Q: What does MS-B86bl give for L21 HfNi₂Ga?
A: The DOS near E_F (about ±0.2 eV) is 0.685 states/eV per atom and the average v_F is 3.695 10⁵ m/s.

Q: What does PBEsol give for cubic indium monotelluride in Fm3̄m (biaxially strained by +2.4% in the (111) plane, cell otherwise fixed)?
A: The DOS near E_F (about ±0.2 eV) is 0.499 states/eV per atom, the average v_F is 9.380 10⁵ m/s, the total energy per atom referenced to zero strain is 10.55 meV per atom and the mean in-plane normal stress in the tension-positive convention is 2.279 GPa.

Q: What does PBEsol+U give for MoSe3 in Imma?
A: The DOS near E_F (about ±0.2 eV) is 0.582 states/eV per atom.

Task: estimate the MS-PBEl result for HfTiVN3 in P3m1 (+1.6% biaxial strain in the (0001) plane).
Answer: DOS near E_F (about ±0.2 eV) 0.506 states/eV per atom, total energy per atom referenced to zero strain 6.823 meV per atom and mean in-plane normal stress in the tension-positive convention 6.884 GPa

Task: estimate the PBEsol result for orthorhombic Ti₂VMoN₂ in Imm2.
Answer: DOS near E_F (about ±0.2 eV) 0.740 states/eV per atom, VRH shear modulus G 99.07 GPa, modulus of elasticity (Hill average) 257.2 GPa, polycrystalline Poisson's ratio ν (Hill average) 0.298, polycrystalline P-wave velocity 7.331 km s⁻¹ and shear sound speed (polycrystalline) 3.931 km s⁻¹

Task: estimate the vdW-DF3-opt2 result for SrMgAg in P4/nmm.
Answer: DOS near E_F (about ±0.2 eV) 0.659 states/eV per atom

Q: What does r2SCAN+rVV10 give for tetragonal Ca₂VO₄ in I4/mmm?
A: The DOS near E_F (about ±0.2 eV) is 0.268 states/eV per atom, the spin polarization near the Fermi level is 91.88 % and the largest on-site spin moment is 0.806 Bohr magnetons.

Task: estimate the HSE06 result for orthorhombic Sc₂GaP in Cmcm (-1% biaxial strain parallel to (001)).
Answer: DOS near E_F (about ±0.2 eV) 0.369 states/eV per atom, total energy per atom referenced to zero strain 2.462 meV per atom and mean in-plane normal stress in the tension-positive convention -1.946 GPa

Q: What does PBEsol give for Au2GeSSe2 in Imm2?
A: The DOS near E_F (about ±0.2 eV) is 0.417 states/eV per atom.

Q: What does TM give for Sn2Pb3Si3 in Cmm2 (-0.5% biaxial strain in the (001) plane)?
A: The DOS near E_F (about ±0.2 eV) is 0.173 states/eV per atom.

Task: estimate the v2-sregTM result for cubic perovskite lanthanum orthoferrite.
Answer: DOS near E_F (about ±0.2 eV) 0.454 states/eV per atom, spin polarization near the Fermi level -53.51 % and largest on-site spin moment 2.984 Bohr magnetons
In experiments on LaFeO3 (orthorhombic perovskite, Pnma), the ordered moment is 4.6 μB (for Fe).

Task: estimate the LDA result for trigonal InB₃AsSb₃ in P3m1.
Answer: DOS near E_F (about ±0.2 eV) 0.264 states/eV per atom